First-principles data

Calculations on Cs2F4Mn (space group #139) with r2SCAN+rVV10 (remark: not the ground state) yield a CBM effective mass of 0.43 m0. With r2SCAN+D3(BJ), we obtain for Mo2ReS4Se2 (space group Cm) (at 2 GPa) a volume per atom of 18.0 Å³/atom. Calculations on β-O2Te (space group #61) (-1.6% strain applied along the [001] axis) with rev-vdW-DF2 (remark: doubtful) yield a harmonic average of the effective mass of holes over crystal directions of 1.006 m0. With r2SCAN, we obtain for Br2Ca (space group #62) a volume per atom of 33.9 Å³/atom. Experimentally, Br2Ca (Pnnm) has a volume of 32.74 Å³/atom (diffraction).